Calculated properties

| Crystal | Space group | Case | Method | Remark | Mean atomic volume [A^3/atom] | lab value |
|---|---|---|---|---|---|---|
| Mo4SSe6Te | Pm | uniaxial strain ε = +4.5% along [010] | GFN1-xTB (tight binding) | doubtful: it relaxed to a cell whose proportions differ from the given one's by over 8% | 20.4 | - |
| Sn2Mo2S7Se | P3m1 | uniaxial strain ε = +1% along [11-20] | LDA | - | 19.2 | - |
| wurtzite ZnS | P63mc | -1.5% biaxial strain in the (0001) plane | GGA-PBE | - | 19.8 | unstrained ZnS (P63mc): volume = 19.81 Å³/atom (diffraction) |
| copper chromium oxide CuCrO2 | R-3m | - | GGA-PBE | not the ground state | 11.2 | volume = 10.91 Å³/atom (diffraction) |
| ordered Si3.5Ge1.5C2 | Imm2 | -1.5% isotropic strain within the (001) plane | GGA-PBEsol | - | 13.8 | - |
| ordered W0.5Mo0.5Te2 | P2_1/m | uniaxial strain ε = -3.6% along [010] | PBE+D3(BJ) | - | 24.5 | - |
| intermetallic Au2In6Sn | P-3m1 | -2.4% isotropic strain within the (0001) plane | GGA-PBEsol | - | 24.6 | - |
| 15R-SiC | R3m | +1% biaxial strain in the (0001) plane | GFN1-xTB (tight binding) | - | 11.5 | unstrained SiC (P3m1): volume = 10.35 Å³/atom (diffraction) |
| PtNiGeSi | Pmn2_1 | uniaxial strain ε = +3% along [010] | SevenNet-0 (machine-learned potential) | - | 14.5 | - |
| NiN | F-43m | - | GGA-PBEsol | - | 9.7 | - |
| cobalt nickel silicide CoNi3Si8 | R-3m | - | GGA-PBE | - | 13.2 | - |
| intermetallic TiTaAl6 | Cmmm | +3% isotropic strain within the (010) plane | r²SCAN | - | 16.4 | - |
| silver copper sulfide AgCuS2 | P2_1/c | - | GGA-PBE | - | 19.7 | - |
| tin selenide SnSe2 | Ibam | - | LDA | - | 29.0 | SnSe2 (P-3m1): volume = 25.64 Å³/atom (diffraction) |
| scandium oxide Sc2O3 | C2/m | - | GGA-PBE | - | 13.2 | Sc2O3 (Ia-3): volume = 11.80 Å³/atom (diffraction) |
| Ga2AlPAs2 | P3m1 | - | LDA | - | 21.4 | - |
| Zr2Ag | I4/mmm | - | PET-OMAD-S (machine-learned potential) | - | 20.5 | volume = 21.08 Å³/atom (diffraction) |
| tantalum tungsten silicide Ta2WSi6 | C222 | - | r²SCAN | - | 14.1 | - |
| cesium potassium platinum fluoride CsKPtF6 | F-43m | - | GGA-PBE | - | 20.3 | - |
| PdAg2 | Immm | at 9 GPa | EAM (force field) | - | 15.2 | - |
| Si2CN4 | Aea2 | +1.2% isotropic strain within the (001) plane | GGA-PBEsol | - | 13.6 | - |
| intermetallic ZnY6Ag | P-6m2 | - | r²SCAN | - | 27.3 | - |
| Sc2In3Al2N7 | R3m | +0.5% uniaxial strain along [0001] | r²SCAN | - | 11.1 | - |
| ordered Hf0.5Ti0.5O2 | Pmc2_1 | +1.5% isotropic strain within the (100) plane | r²SCAN | - | 18.8 | - |